Calculated properties

1. Li2BaSiO4 in I-42m, +2% biaxial strain in the (100) plane: B3PW91 calculated smallest direct gap 6.655 eV, median energy of the optical transitions 12.92 eV
2. HfGeSi2O8 in P3: optB88-vdW calculated smallest direct gap 4.831 eV
3. M'-yttrium orthotantalate in P2/c, shear strain of +3.6% between the [010] and [001] directions: HSE calculated smallest direct gap 6.101 eV, hole mass (harmonic mean over directions) 1.908 m_e, energy relative to the unstrained cell 3.150 meV/atom, shear stress 2.283 GPa [observed: unstrained YTaO4 (C2/c): optical gap = 5.0 eV (single crystal, absorption edge from Tauc plots of polarized transmittance)]
4. LaScAl2O6 in P4/mmm: AM05 calculated smallest direct gap 2.189 eV
5. Sn3MgC4N8 in R-3m: HSE calculated smallest direct gap 2.744 eV, hole mass (harmonic mean over directions) 0.535 m_e, shear modulus (Hill average) 25.65 GPa, Young's modulus (Hill average) 68.55 GPa, elastic constant C11 90.86 GPa, elastic constant C12 39.96 GPa
6. Cd6S2SeTe3 in Cm, +2% biaxial strain parallel to (001), zero out-of-plane strain: mTASK calculated smallest direct gap 1.819 eV
7. ordered Si0.5Sn0.5 in I-4: GW (G0W0@HSE06) calculated smallest direct gap 1.588 eV
8. HgPb4Te5 in C2/m: HSE calculated smallest direct gap 1.038 eV
9. ordered Hg0.5Mg0.5Se0.5Te0.5 in P3m1: HSE calculated smallest direct gap 0.555 eV
10. C6H6Al2F2O4 in P-1: HSE06+D3 calculated smallest direct gap 4.603 eV
11. In2HgO4 in Fd-3m: r²SCAN+D3(BJ) calculated smallest direct gap 0.765 eV
12. Sb3Al2N3P2 in Cm: HLE17 calculated smallest direct gap 0.769 eV
13. 3C-carborundum, +2% biaxial strain parallel to (111): PBE0 calculated smallest direct gap 6.341 eV [observed: unstrained SiC (cubic, F-43m): smallest direct gap = 6.0 eV (300 K)]
14. TaZrScO6 in P4_2nm, shear strain of +1.5% between the [001] and [110] directions: HSE calculated smallest direct gap 5.040 eV
15. C8H6CrSe4 in P-1: DD-RSH-CAM calculated smallest direct gap 3.231 eV
16. Be2CdS3 in Cc: WC calculated smallest direct gap 2.941 eV
17. RbAg2TlSe2 in P-3m1: GAM calculated smallest direct gap 0.261 eV
18. HfBa2OS3 in Immm: HSE calculated smallest direct gap 2.613 eV
19. Ga6AlPSb6 in Imm2: HSE calculated smallest direct gap 0.943 eV
20. HgCdBeSe3 in P3m1, -1% biaxial strain parallel to (0001): ωB97X calculated smallest direct gap 5.605 eV
21. RbBrF in I4/mmm, at the lattice parameters of RbClF: HSE calculated smallest direct gap 3.979 eV, hole mass (harmonic mean over directions) 2.037 m_e
22. Ba2YbTaO6 in Fm-3m: MGGAC (remark: 4f levels left out) calculated smallest direct gap 4.157 eV
23. ordered RbMg0.5Zn0.5F3 in Fm-3m, at the lattice parameters of Rb2MgCdF6: TPSSh calculated smallest direct gap 6.609 eV
24. BiCaSe2Br in C2/m, +0.75% biaxial strain parallel to (001): r²SCAN calculated smallest direct gap 2.091 eV